| Compound | Space group | Case | Functional | Remark | Result | measured |
|---|---|---|---|---|---|---|
| Si3GeSn2 | F222 | - | DFT (r2SCAN) | - | energy of formation 0.44 eV/atom | - |
| tungsten molybdenum selenide (WMoSe4) | - | 2D sheet, biaxial in-plane strain ε = -1% | SCAN | - | electron affinity 3.76 eV | - |
| Pb3SeTe2 | P-6m2 | - | DFT (PBE) | - | elastic constant C44 25.68 GPa | - |
| SnO (tin monoxide) | - | 2D sheet | DFT-LDA | without LO-TO splitting | top optical phonon 541 cm-1 | - |
| Cd2Hg2S3Se | R3m | - | MACE-MPA-0 (machine-learned potential) | without LO-TO splitting | top optical phonon 264 cm-1 | - |
| cesium rubidium iron oxide (Cs2Rb2Fe3O5) | P-1 | - | DFT (r2SCAN) | - | largest spin moment on one atom 3.570 μB | - |
| AlB2P2As | P3m1 | +3% biaxial strain in the (10-10) plane, other dimensions held | DFT (PBEsol) | - | mean distance to the nearest neighbour 2.106 Å; shortest distance from Al to its first shell of neighbours 2.387 Å; longest distance from Al to its first shell of neighbours 2.456 Å | - |
| Ge2ZrHfO6 | Amm2 | - | DFT (PBE) | - | mean electron mass 0.59 m_e | - |
| tantalum niobium nitride (Ta2NbN3) | P-62m | under uniaxial strain of +2% in the [0001] direction | DFT (PBEsol) | - | mean transverse strain -0.422 % | - |
| WMo3 intermetallic | Cmmm | under uniaxial strain of -4.5% in the [010] direction | DFT (PBEsol) | doubtful | energy relative to the unstrained cell 32.08 meV/atom | - |
| Cu2InAlO4 | C2/m | +1% biaxial strain in the (001) plane, other dimensions held | DFT (PBEsol) | without LO-TO splitting | top optical phonon 680 cm-1 | - |
| Zr5C3Si2 | R-3m | - | DFT-LDA | - | lattice constant a 3.280 Å; lattice constant c 48.16 Å; density 6.090 g/cm³; mean distance to the nearest neighbour 2.379 Å; shortest distance from C to its first shell of neighbours 2.246 Å; longest distance from C to its first shell of neighbours 2.343 Å | - |
| AgAsI6Rb2 | Fm-3m | under 2 GPa pressure | WC | - | volume 36.1 Å³/atom | - |
| SiO2 (silica) | P3121 | under biaxial strain of +1.2% in the (0001) plane | DFT-LDA | - | volume 12.6 Å³/atom | unstrained SiO2 (P3221): volume = 12.58 Å³/atom (298 K, diffraction) |
| diamond-cubic Ge | Fd-3m | - | Tersoff (force field) | without LO-TO splitting | top optical phonon 330 cm-1 | highest zone-centre phonon = 300.7 cm⁻¹ (diamond, single crystal, 298 K, Raman scattering) |
| Ge2N2O | Cmc21 | -3.6% biaxial strain in the (100) plane | DFT (PBEsol) | - | volume 13.2 Å³/atom | unstrained Ge2N2O (Cmc21): volume = 13.68 Å³/atom (diffraction) |
| ScSr2TaO6 | Pmm2 | +1.5% uniaxial strain along [100] | hybrid DFT (HSE06) | - | calculated smallest direct gap 2.947 eV | - |
| Ga3Al3P5As | Pmm2 | - | DFT (PBE) | - | volume 21.3 Å³/atom | - |
| β-bismuth arsenate | - | - | HSE06@PBE | - | calculated smallest direct gap 4.422 eV | - |
| columbite titanium dioxide | - | under biaxial strain of +1% in the (010) plane | DFT (PBEsol) | - | lattice constant a 4.587 Å; lattice constant b 5.443 Å; lattice constant c 4.935 Å; density 4.306 g/cm³; mean distance to the nearest neighbour 1.879 Å; shortest distance from Ti to its first shell of neighbours 1.879 Å | TiO2 (Pbcn): a = 4.531, b = 5.501, c = 4.906 Å (powder, on the paper's own axes); unstrained TiO2 (α-PbO2 type, orthorhombic, Pbcn): density = 4350 kg/m³ (theoretical (X-ray) density) |
| indium gallium aluminum nitride (InGaAl2N4) | Cm | under uniaxial strain of -1.2% in the [010] direction | DFT (PBEsol) | - | lowest optical phonon at the zone centre (negative if imaginary) 112.0 cm⁻¹; mean electronic relative permittivity 5.599; long-wavelength refractive index (mean over directions) 2.366 | - |
| hafnium titanium nickel silicide (Hf2TiNiSi8) | Pm | under biaxial strain of +1.5% in the (001) plane | PET-OMat-S (machine-learned potential) | - | volume 15.6 Å³/atom | - |
| indium aluminum sulfide (InAlS3) | P63/mmc | - | DFT (PBEsol) | - | lattice constant a 3.937 Å; lattice constant c 15.21 Å; density 3.872 g/cm³; mean distance to the nearest neighbour 2.415 Å; shortest distance from S to its first shell of neighbours 2.273 Å; longest distance from S to its first shell of neighbours 2.649 Å | - |
| sodium lead iodide (NaPbI3) | Pm-3m | - | BLYP | - | bulk modulus 12 GPa | - |